Ru4GeSi [P-6m2] by PW91 → net spin moment 0.3 Bohr magnetons per atom
CdMnSSe [P3m1], spins alternating (0001) planes by GGA-PBE → net spin moment 0.0 Bohr magnetons per atom
Co4 Nb3 Ti1 [P4/mmm], -2% biaxial strain parallel to (001) by GGA-PBE → net spin moment 0.7 Bohr magnetons per atom
Cs₂MoCl₆ (cesium hexachloromolybdate(IV)) [Fm-3m] by HSE03 → net spin moment 0.2 Bohr magnetons per atom
CaCu5-type lanthanum pentanickel, (0001) biaxial strain, ε∥ = +1.6%, ε⊥ = 0 by GGA-PBE → net spin moment 0.2 Bohr magnetons per atom
Cd3NiS4 [Amm2] by GGA-PBE → net spin moment 0.2 Bohr magnetons per atom
Fe1 S1 Se1 Zn1 [Cm], +0.8% biaxial strain parallel to (001) by vdW-DF-cx → net spin moment 0.0 Bohr magnetons per atom
Gd1 Si4 Y1 [I-4m2], sheared by +3.38% between the [001] and [100] axes by r2SCAN+rVV10 → net spin moment 1.2 Bohr magnetons per atom
Fe3 Sn1 [P6₃/mmc] by revTPSS → net spin moment 1.7 Bohr magnetons per atom; vs observed: net moment 1.7 μB/atom (at 2 K, by SQUID magnetometry, on a single crystal)
F6 Fe1 In1 K2 [Fm-3m] by r²SCAN → net spin moment 0.0 Bohr magnetons per atom
Fe4 Pd1 Pt3 [Cmmm], +1% biaxial strain parallel to (010) by RPBE → net spin moment 1.7 Bohr magnetons per atom
LiMnCrF6 [P42nm] by r²SCAN → net spin moment 0.9 Bohr magnetons per atom; vs observed: LiMnCrF6 (phase not stated): saturation moment per atom 0.456 μB (4.2 K)